Task: estimate the PBE result for a (001) thin film of ordered Sn0.5Ge0.5O2 (film thickness ca. 8 Å, Miller indices {101} in the underlying tetragonal lattice, Se substitution at the outermost O positions).
Answer: ionization energy 5.29 eV

Q: What does LDA give for the In3P2As (100) surface (Imm2) (6.3 Å thick film)?
A: The ionization energy is 5.27 eV.

Task: estimate the PBEsol result for a two-dimensional structure of rhombohedral Bi2Te3 (R-3m) (2 layers thick).
Answer: ionization energy 5.15 eV
As measured, Bi2Te3 (R-3m) has an ionisation energy of 5.3 eV (photoemission threshold).

Q: What does PBE+D3 give for the InN (10-10) surface (12.3 Å thick film)?
A: The ionization energy is 5.12 eV.

Q: What does PBE+D3(BJ) give for a two-dimensional structure of 1T-SnSe2 (3 layers thick)?
A: The ionization energy is 5.90 eV.

Task: estimate the PBE result for the wurtzite ZnS (10-10) surface (P63mc) (13.1 Å thick film).
Answer: ionization energy 5.94 eV
When ZnS (phase not stated) is measured, the ionisation energy is 7.5 eV (photothreshold).

Q: What does PBEsol give for a sheet of Bi3Sb2AsSe3Te6 (remark: doubtful)?
A: The ionization energy is 5.49 eV.

Q: What does HSE06@PBE give for the (11-20) surface of InY2AlN4 (P3m1) (3.6 Å film)?
A: The ionization energy is 4.47 eV.

Task: estimate the PBE result for the ordered Sn0.4Ge0.6Se0.4Te0.6 (010) surface (Cm) (8.3 Å thick film).
Answer: ionization energy 4.48 eV

Task: estimate the PBE+D3 result for the Mg2SnO4 (100) surface (Pbam) (13.0 Å thick film).
Answer: ionization energy 6.48 eV

Q: What does HSE06@PBE give for a neutral Ge-on-S antisite in a sheet of GeS (32-atom cell)?
A: The ionization energy is 5.35 eV.

Task: estimate the LDA result for the ordered Ge0.75Si0.25 (11-20) surface (R3m) (12.0-Å-thick slab passivated with hydrogen).
Answer: ionization energy 4.48 eV

Q: What does WC give for the AlInO3 (11-20) surface (R3c) (7.7 Å thick film)?
A: The ionization energy is 6.55 eV.

Task: estimate the PBEsol+D3 result for the ordered Ga0.5Al0.5N (11-20) surface (P3m1) (7.9 Å thick film).
Answer: ionization energy 5.71 eV

Task: estimate the PBEsol result for the GaP (110) surface (5.8 Å thick film).
Answer: ionization energy 5.38 eV
When it is measured, the ionisation energy is 6.01 eV ((110) face).

Q: What does HSE06 give for the ordered Cd0.5Hg0.5S0.5Te0.5 (11-20) surface (P3m1) (6.6 Å thick film)?
A: The ionization energy is 6.06 eV.